First-principles data

cubic ZnMn₃C (Pm3̄m), FM ordering | DFT-PBEsol | density of states within about 0.4 eV of the Fermi energy: 0.820 states/eV per atom | spin polarisation in the vicinity of the Fermi level: -26.37 % | maximum spin magnetic moment on a single atom: 1.918 μ_B [experiment: ZnMn3C (Pm-3m): ordered moment 1.3 μB (powder, for Mn, 295 K, neutron diffraction)]
cubic spinel Rh₂CuO₄ | DFT (LDA) (remark: doubtful) | density of states within about 0.4 eV of the Fermi energy: 0.657 states/eV per atom | spin polarisation in the vicinity of the Fermi level: -6.60 %
hexagonal Mo₃NbN₄ (P6̄m2) | DFT-r2SCAN (remark: doubtful: the average over energy may be far from the value at the Fermi level itself, and can even change the other way) | density of states within about 0.4 eV of the Fermi energy: 0.441 states/eV per atom
orthorhombic NbV₂TiO₈ (Pmmm), uniaxial [100] strain of +1.6%, laterally clamped | DFT-PBE | density of states within about 0.4 eV of the Fermi energy: 0.505 states/eV per atom | spin polarisation in the vicinity of the Fermi level: 80.92 % | maximum spin magnetic moment on a single atom: 1.352 μ_B | E_strain: 3.206 meV atom⁻¹ | axial stress under uniaxial loading (tensile positive): 6.078 GPa
Cu2SbBr (P3m1) | optB88-vdW | density of states within about 0.4 eV of the Fermi energy: 0.419 states/eV per atom
trigonal ordered WVSe₁.₅Te₂.₅ (P3m1), FM ordering | rev-vdW-DF2 | density of states within about 0.4 eV of the Fermi energy: 0.396 states/eV per atom | spin polarisation in the vicinity of the Fermi level: -22.01 % | maximum spin magnetic moment on a single atom: 0.810 μ_B
hexagonal Al₃Nb₂Ti₃ (P6₃/mcm), ε_biax = +1.5% in the (101̄0) plane | DFT-PBEsol | density of states within about 0.4 eV of the Fermi energy: 0.886 states/eV per atom | E_strain: 2.511 meV atom⁻¹ | mean in-plane stress (negative in compression): 2.244 GPa
monoclinic WTa₃C₄ (C2/m), C2/m-ordered, unlike-pair fraction 46% | PW91 | density of states within about 0.4 eV of the Fermi energy: 0.287 states/eV per atom
beta-pyrochlore W₂CsO₆ | PW91 | density of states within about 0.4 eV of the Fermi energy: 0.506 states/eV per atom
trigonal Pt₃ZrSe₅Te₃ (P3m1), ε_biax = +2% in the (0001) plane | DFT-PBE | density of states within about 0.4 eV of the Fermi energy: 0.340 states/eV per atom
hexagonal AlCo (P6₃/mmc), NSP calculation | DFT (LDA) | density of states within about 0.4 eV of the Fermi energy: 0.930 states/eV per atom | relative energy (reference: run with ferromagnetic initial moments): 7.12 meV per Co atom
orthorhombic ordered Pt₂Ge₀.₅Si₀.₅ (Pmc2₁), lattice fixed to that of Ni₄GeSi | DFT-PBEsol | density of states within about 0.4 eV of the Fermi energy: 0.286 states/eV per atom
CoNi4Si10 (I4/mmm), -1% uniaxial strain along [100] | DFT-PBEsol | density of states within about 0.4 eV of the Fermi energy: 0.235 states/eV per atom | E_strain: 0.750 meV atom⁻¹ | axial stress under uniaxial loading (tensile positive): -1.425 GPa
orthorhombic Hf₅W₃Si₆Ge₂ (Pmm2), +2.4% [010] uniaxial strain | LAK | density of states within about 0.4 eV of the Fermi energy: 0.373 states/eV per atom | E_strain: 4.554 meV atom⁻¹ | axial stress under uniaxial loading (tensile positive): 3.399 GPa
rhombohedral Co₃MnLi₄O₈ (R3̄m) | optB88-vdW (remark: doubtful) | density of states within about 0.4 eV of the Fermi energy: 0.256 states/eV per atom
hexagonal AlB₂As₃ (P6̄m2) | r2SCAN+D3(BJ) | density of states within about 0.4 eV of the Fermi energy: 0.248 states/eV per atom
trigonal Bi₂Te (P3̄m1), +1.5% biaxial strain parallel to (0001), zero out-of-plane strain | DFT-PBE (remark: doubtful) | density of states within about 0.4 eV of the Fermi energy: 0.556 states/eV per atom
triclinic GaAl₂InN₃Sb (P1) | SCAN | density of states within about 0.4 eV of the Fermi energy: 0.130 states/eV per atom
orthorhombic AlFe₂O₄ (Imma), lattice fixed to that of V₂AlO₄ | DFT-r2SCAN | density of states within about 0.4 eV of the Fermi energy: 0.334 states/eV per atom | spin polarisation in the vicinity of the Fermi level: -99.96 % | maximum spin magnetic moment on a single atom: 3.974 μ_B
monoclinic ordered W₀.₅Mo₀.₅S₂ (Pm), ε_biax = +1.2% in the (001) plane | GFN1-xTB (tight binding) | density of states within about 0.4 eV of the Fermi energy: 0.346 states/eV per atom
NiS (P63/mmc), on the lattice of CuS | DFT-PBE | density of states within about 0.4 eV of the Fermi energy: 1.057 states/eV per atom | spin polarisation in the vicinity of the Fermi level: -18.01 % | maximum spin magnetic moment on a single atom: 0.433 μ_B [experiment: unstrained NiS (hexagonal, P63/mmc): ordered moment 1.7 μB (for Ni, neutron diffraction)]
hexagonal Ti₂Zr₃Ge₃ (P6₃/mcm) | DFT-PBE | density of states within about 0.4 eV of the Fermi energy: 0.594 states/eV per atom
CaCl2-type VO₂ | DFT-PBEsol | density of states within about 0.4 eV of the Fermi energy: 0.550 states/eV per atom | spin polarisation in the vicinity of the Fermi level: 68.71 % | maximum spin magnetic moment on a single atom: 1.016 μ_B | relative energy E_rel (reference: C2/m structure): 0.91 meV atom⁻¹
rhombohedral Co₇Mo₃Nb₂Al (R3m) | DFT-r2SCAN | density of states within about 0.4 eV of the Fermi energy: 0.897 states/eV per atom | spin polarisation in the vicinity of the Fermi level: -19.91 % | maximum spin magnetic moment on a single atom: 1.975 μ_B
Hf4Co7Ge6 (Im-3m) | DFT-PBEsol (remark: doubtful: the average over energy may be far from the value at the Fermi level itself, and can even change the other way) | density of states within about 0.4 eV of the Fermi energy: 0.454 states/eV per atom
Co3NiSi8 (C2/m), -1% uniaxial strain along [100] | DFT-PBE | density of states within about 0.4 eV of the Fermi energy: 0.276 states/eV per atom | E_strain: 1.025 meV atom⁻¹ | axial stress under uniaxial loading (tensile positive): -2.275 GPa
W3MoGe2Si6 (C2/m), -3% biaxial strain in the (100) plane | DFT-r2SCAN | density of states within about 0.4 eV of the Fermi energy: 0.123 states/eV per atom | E_strain: 44.57 meV atom⁻¹ | mean in-plane stress (negative in compression): -18.20 GPa
orthorhombic V₂O₅ (Pmm2), lattice fixed to that of Ta₂O₅ | DFT-PBE | density of states within about 0.4 eV of the Fermi energy: 0.223 states/eV per atom
Si6Ge3CSn2 (Cm), -0.75% biaxial strain in the (001) plane | DFT-PBEsol | density of states within about 0.4 eV of the Fermi energy: 0.121 states/eV per atom
TiMoN2 (P3m1), -1.2% biaxial strain in the (0001) plane | DFT-PBE | density of states within about 0.4 eV of the Fermi energy: 0.441 states/eV per atom | E_strain: 5.219 meV atom⁻¹ | mean in-plane stress (negative in compression): -7.028 GPa
hexagonal AlTa₃C₂ (P6₃/mmc), ε_biax = +1% in the (0001) plane | DFT-PBE | density of states within about 0.4 eV of the Fermi energy: 0.224 states/eV per atom
orthorhombic NbO₂ (Pbcn) | DFT-PBE | density of states within about 0.4 eV of the Fermi energy: 0.573 states/eV per atom